Crystal; Symmetry; System; Functional; Remark; Result; experiment
ordered Cd0.5Zn0.5S; P3m1; +2% biaxial strain in the (0001) plane; GGA-PBEsol; without LO-TO splitting; ω_max(Γ) 319 cm⁻¹; -
MgHg3S2Te2; R3m; +2% biaxial strain in the (0001) plane; r2SCAN meta-GGA; -; strain perpendicular to the (0001) plane -1.641 %; -
AgCuMgSnTe4; I-4; +1% uniaxial strain along [001]; DFT-LDA; -; V/N 30.6 Å³ per atom; -
ordered Sn0.25Si0.75; R3m; -; HSE06 hybrid DFT; -; computed min. direct gap 0.976 eV; -
Ti3MoCuNi; I4/mmm; +1% biaxial strain in the (110) plane; EAM (force field); -; V/N 15.3 Å³ per atom; -
SrCu2Te2; I4/mmm; +2.4% uniaxial strain along [100], other dimensions held; GGA-PBEsol; -; minimum optical phonon frequency ω_min at the Γ point (imaginary modes negative) 23.10 cm⁻¹; -
Mn5Fe; P-62m; -; HSE06 hybrid DFT; -; minimum optical phonon frequency ω_min at the Γ point (imaginary modes negative) -772.8 cm⁻¹; -
AgAuCuVTe4; P222; -; PET-MAD-S 1.6 (machine-learned potential); without LO-TO splitting; ω_max(Γ) 261 cm⁻¹; -
Ta3Cr; Immm; on the lattice of V3Cr; MS-PBEl; -; "average DOS within approximately ±0.2 eV of the Fermi level 0.694 states/eV per atom; Fermi-surface average of v_F 5.741 10⁵ m/s"; -
NiSn2; I4/mcm; -; HSE06 hybrid DFT; -; V/N 18.6 Å³ per atom; -
HfW5Ga2; P-4m2; -; DFT-LDA; -; enthalpy of formation -0.01 eV atom⁻¹; -
Al3Tl2P3S3; Pm; -; GGA-PBEsol; doubtful; harmonic mean of the directional hole effective masses 1.220 m0; -
AsNO; Cc; on the lattice of PNO; PET-MAD-S 1.6 (machine-learned potential); without LO-TO splitting; ω_max(Γ) 1002 cm⁻¹; -
CsLiS; R-3m; -; PET-OMAD-S (machine-learned potential); -; "elastic stiffness c11 20.09 GPa; elastic stiffness c12 4.12 GPa; elastic stiffness c13 -0.29 GPa; elastic stiffness c33 -0.58 GPa; elastic stiffness c44 -0.05 GPa"; -
LiNaAl2S4; I-4; on the lattice of LiAgAl2S4; GGA-PBEsol; -; static k value 6.4; -
HfSiO4; I41/amd; -1% uniaxial strain along [110]; HSE06 hybrid DFT; -; computed energy gap 7.24 eV; unstrained HfSiO4 (amorphous): band gap 6.0 eV
Cs3TaO2S2; Imm2; -; WC; -; computed energy gap 3.06 eV; -
VFeSb; F-43m; -1.6% biaxial strain in the (001) plane; GGA-PBEsol; -; minimum optical phonon frequency ω_min at the Γ point (imaginary modes negative) 209.6 cm⁻¹; -
Ga2Se2Te; I41md; -; PET-OMat-S (machine-learned potential); -; V/N 30.3 Å³ per atom; volume 28.26 Å³/atom (diffraction)
ScZr2N3; C2/m; -; HISS; -; average DOS within approximately ±0.4 eV of the Fermi level 0.214 states/eV per atom; -
ordered Cs0.5Na2.5Bi; P3m1; -; r2SCAN meta-GGA; -; "a 5.467 Å; unit-cell edge length c 11.56 Å; mass density 3.694 g/cm³; avg. NN distance r_NN 3.256 Å"; -
MgSrZn2O4; I-42m; -; GGA-PBEsol; -; "harmonic mean of the directional hole effective masses 1.846 m0; G_VRH 35.94 GPa; Young's modulus (Voigt–Reuss–Hill average) 96.24 GPa; elastic stiffness c11 242.7 GPa; elastic stiffness c12 102.4 GPa"; -
Rh2ZnAl; P4/mmm; -; MACE-MPA-0 (machine-learned potential); -; enthalpy of formation -0.79 eV atom⁻¹; -
zincblende cadmium selenide; -; +2% biaxial strain in the (110) plane; AM05; -; "strain energy 5.628 meV/atom; average in-plane stress (σ_xx + σ_yy)/2 (tensile > 0) 1.565 GPa"; -